{"compound": "GeSi2O6", "space_group": "C222, #21", "system": "pressure: 3 GPa", "method": "r2SCANh", "theoretical energy gap [eV]": 6.0}
{"compound": "scandium indium aluminum nitride (ScInAl2N4)", "space_group": "Pm, #6", "method": "DFT-PBE", "theoretical energy gap [eV]": 2.1}
{"compound": "zirconium titanium oxide (ZrTiO4)", "space_group": "Cmmm, #65", "system": "+1% equibiaxial strain in (001), other strain components zero", "method": "DFT-PBEsol", "theoretical energy gap [eV]": 2.1, "measured": "unstrained ZrTiO4 (alloy, Pbcn): band gap = 3.65 eV (diffuse reflectance at room temperature)"}
{"compound": "magnesium manganese antimonide (MgMnSb2)", "space_group": "P4/nmm, #129", "method": "PBE+D2", "theoretical energy gap [eV]": 0.0}